formula, symmetry, case, theory, remark, calculated band gap Eg [eV], measured
ilmenite-type LiNbO3, -, -, HSE06@PBE, -, 5.8, "LiNbO3 (R3c): optical gap = 3.8 eV (single crystal, approximate, absorption edge at 330 nm)"
ZrSSe, "P3m1, no. 156", -, r2SCAN+rVV10, -, 0.7, "ZrSSe (P-3m1): band gap = 1.46 eV (single crystal, n-type, approximate)"
InCu3O2 (0001), "R-3m, no. 166", film thickness 6.5 Å, DFT-PBEsol, -, 0.9, -
baddeleyite TiO2 (010), -, film thickness 4.9 Å, DFT-PBE, -, 2.9, TiO2 (TiO2(B)): band gap = 3.0 eV (n-type)
BaSrBiCl (110), "P4/mmm, no. 123", film thickness 6.6 Å, DFT-PBEsol, -, 0.6, -
HfTa3O8, "C2/m, no. 12", -, DFT-PBE, -, 0.0, -
Sn2PbGeSi4O16, "Cm, no. 8", -, rSCAN, -, 2.1, -
ordered Bi2S1.5Se1.5, "C2/m, no. 12", "ultrathin sheet, layer count 1", PBE0@PBE, -, 2.2, -
δ-GaSe, P63mc, "sheet, 3 layers", PBEsol+D3(BJ), -, 1.3, "GaSe (P63mc): band gap = 2.3 eV (film, 3 layers, 77 K, scanning tunnelling spectroscopy)"
3R-MoS2, R3m, "sheet, 4 layers", HSE06@PBE, "doubtful: the step to a band edge, which was taken from another method's bands, may not hold here", 1.4, -
MoPb2 (0001), "P6_222, no. 180", film thickness 12.6 Å, B3LYP, -, 0.0, -
Si, -, -, rev-vdW-DF2, -, 0.6, "band gap = 1.1 eV (diamond structure, 0 K)"
3R-InSe, -, -, DFT (LDA), -, 0.2, "band gap = 1.25 eV (γ, single crystal, 298 K, PL peak energy, exfoliated multilayer flake about 20 nm thick, photoluminescence)"
In2CTe, "R3m, no. 160", -, DFT-r2SCAN, -, 0.0, -
ordered Ba1.5Ca0.5ZnN2, "Amm2, no. 38", -, DFT (LDA), -, 0.3, -
GeSi2O6, "C2, no. 5", -, DFT-PBEsol, -, 4.7, -
Li2MgZrO4, "I-4m2, no. 119", -, optB86b-vdW, -, 3.2, -
ordered Sc0.5Al0.5N (11-20), "R3m, no. 160", film thickness 6.6 Å, DFT-HSE06, -, 3.0, -
Rb2SiF6 (110), "Fm-3m, no. 225", film thickness 9.2 Å, HSE06@PBE, -, 8.6, -
CdCl2, "P-4m2, no. 115", "ultrathin sheet, layer count 1", HSE06@PBE, -, 5.0, "bulk CdCl2 (R-3m): band gap = 6.4 eV (single crystal, near-normal-incidence reflectance)"
zinc-blende CdSe (110), -, film thickness 4.3 Å, HSE06@PBE, -, 2.7, "bulk CdSe (zincblende, F-43m): band gap = 1.67 eV"
Sn3ZnO4, Pmm2, "sheet, 1 layer", DFT (LDA), -, 2.5, -
Ni2SbPS6, "P31m, no. 157", "ultrathin sheet, layer count 1", DFT-HSE06, -, 0.0, -
PdP2, "C2/c, no. 15", -, DFT-r2SCAN, -, 0.5, band gap = 0.65 eV